Simulation summary

H<sub>4</sub>MgZnO<sub>4</sub> (space group C2/m) | PBE+D3(BJ) | theoretical density 3.271 g cm⁻³ | average nearest-neighbor distance 1.199 Å | a-axis length 10.65 Å | lattice parameter b 3.181 Å | lattice constant c 5.512 Å | interaxial angle β in the conventional cell 121.0 °
CsRbH<sub>2</sub> (space group R-3m) | RPBE | computed lowest direct band-gap energy E<sub>dir</sub> 2.858 eV
IrPdNi2Si4 (space group Pm) | rSCAN (remark: doubtful: it includes the strain energy of another functional's geometry) | formation energy -0.5 eV per atom
TiSiO4 (space group Cmmm) | LDA | computed lowest direct band-gap energy E<sub>dir</sub> 1.014 eV
alpha-YAl<sub>3</sub>, -3.6% biaxial strain in (0001), no Poisson relaxation | r2SCAN | DOS within ~0.2 eV of E<sub>F</sub> 0.366 states/eV per atom | ⟨σ<sub>∥</sub>⟩ (tension positive) -7.323 GPa
HfSSe (space group P3m1), -3% biaxial strain in the (0001) plane | rev-vdW-DF2 | V/N 22 Å³/atom
SrCa<sub>2</sub>Ni<sub>3</sub>O<sub>6</sub> (space group Cmmm) | PBE | DOS within ~0.4 eV of E<sub>F</sub> 0.606 states/eV per atom | electron spin polarization in an energy window around E<sub>F</sub> -33.46 % | highest spin magnetic moment among all atomic sites 0.339 Bohr magnetons
ZrTiO4 (space group P2/c) | MACE-MPA-0 (machine-learned potential) | V/N 13 Å³/atom
Ni<sub>9</sub>Pt<sub>2</sub>Co (space group P4/mmm) | PBEsol (remark: doubtful: it includes the strain energy of another functional's geometry) | formation energy 0.0 eV per atom
WSbBr (space group P-6m2), on the lattice of WAsBr | rev-vdW-DF2 | average nearest-neighbor distance 2.713 Å | average nearest-neighbor distance at the 3-coordinate Sb site 2.782 Å
GeC<sub>3</sub>O<sub>8</sub> (space group C2), +4.5% (001) biaxial strain | PBEsol | V/N 9 Å³/atom
Pb<sub>2</sub>ZrTiO<sub>6</sub> (space group I4mm), ε_[100] = +2%, uniaxial | PBE | lattice constant c 8.449 Å | theoretical density 7.711 g cm⁻³ | average nearest-neighbor distance 2.063 Å | minimum first-shell distance around Ti 1.810 Å | d<sub>max</sub> from Ti to its first coordination shell 2.000 Å | mean transverse normal strain -1.136 %
BiRuFe<sub>2</sub>O<sub>6</sub> (space group R3) | HSE06 | magnetization M 0.1 μB/atom
Sr<sub>2</sub>TiSnO<sub>6</sub> (space group P4/mmm), ordering with P4/mmm symmetry, 67% of pairs unlike | rigid-ion Morse (force field) | relative energy E<sub>rel</sub> (reference: Fm-3m ordering) 3.746 meV atom⁻¹
LaZn<sub>3</sub>Si<sub>2</sub> (space group P6/mmm) | PBEsol (remark: without LO-TO splitting) | highest-frequency Γ mode without LO–TO splitting 322 1/cm
Ti2NbN3 (space group Cmcm) | vdW-DF-cx | formation energy -1.9 eV per atom
BaZrGe2O7 (space group Imma) | LAK (remark: doubtful: it includes the strain energy of another functional's geometry) | formation energy -2.5 eV per atom
GaSbSeTe<sub>2</sub>, nanosheet | HSE06 | computed lowest direct band-gap energy E<sub>dir</sub> 1.402 eV
TiW2HfSi4 (space group Pmm2), +2.4% biaxial strain in the (001) plane | LDA | a-axis length 3.040 Å | lattice parameter b 8.105 Å | lattice constant c 5.000 Å | theoretical density 9.521 g cm⁻³ | average nearest-neighbor distance 2.601 Å | minimum first-shell distance around Hf 2.736 Å
Ca3V2O5F2 (space group I4/mmm) | PBE+U | V/N 13 Å³/atom
Pb3BrI5 (space group P3m1) | optB88-vdW | effective mass of electrons 0.49 m_0
HfZr<sub>2</sub>C<sub>2</sub>N (space group P3m1) | TPSS (remark: doubtful: it includes the strain energy of another functional's geometry) | formation energy -1.4 eV per atom
WSSe (space group Pm) | HSE06@PBE | computed energy gap 1.3 eV [experiment: WSSe (P3m1): optical gap = 1.84 eV (film, 1 layer, photoluminescence band centre)]
KLiCoO<sub>2</sub> (space group C2/m) | PBE+U | a-axis length 10.91 Å | lattice parameter b 3.375 Å | lattice constant c 8.315 Å | interaxial angle β in the conventional cell 120.3 °
MnO2 (space group P42nm), +3% biaxial strain in the (001) plane, other dimensions held | r2SCAN | highest spin magnetic moment among all atomic sites 2.745 Bohr magnetons | ⟨σ<sub>∥</sub>⟩ (tension positive) 14.18 GPa [experiment: unstrained MnO2 (P42/mnm): ordered moment = 2.34 μB (for Mn)]
2H-AgNiO2 (space group P63/mmc) | PBE | theoretical density 7.045 g cm⁻³ | average nearest-neighbor distance 2.002 Å | a-axis length 2.962 Å | lattice constant c 12.32 Å | average nearest-neighbor distance at the 6-coordinate Ni site 1.965 Å [experiment: a = 2.937, c = 12.237 Å (powder)]
MgVHg<sub>6</sub> (space group P-6m2) | PET-OMat-S (machine-learned potential) (remark: doubtful: it relaxed to a cell whose proportions differ from the given one's by over 8%; without LO-TO splitting) | highest-frequency Γ mode without LO–TO splitting 181 1/cm
In<sub>2</sub>GaP<sub>3</sub> (space group Imm2) | LDA | V/N 23 Å³/atom
Ge<sub>3</sub>N<sub>4</sub> (space group I-43d) | PBEsol (remark: doubtful: it includes the strain energy of another functional's geometry) | total energy with respect to the P63/m structure 48.97 meV atom⁻¹
B<sub>3</sub>P<sub>2</sub>Sb (space group Imm2) | PET-MAD-S 1.6 (machine-learned potential) | Hill-averaged shear modulus G<sub>H</sub> 126.4 GPa | Young's modulus (Voigt–Reuss–Hill average) 295.2 GPa | Poisson's ratio from the Hill-averaged bulk and shear moduli 0.168 | Vickers hardness H<sub>V</sub> from an empirical formula 19.09 GPa | longitudinal acoustic velocity (polycrystalline average) 8.453 km s⁻¹ | speed of sound (shear waves, polycrystal) 5.341 km s⁻¹
Ge2As2STe4 (space group Cm) | r2SCAN | computed energy gap 0.0 eV
AuSbTe<sub>2</sub> (space group R3m), -1.5% (0001) biaxial strain | PET-MAD-S 1.6 (machine-learned potential) | V/N 27 Å³/atom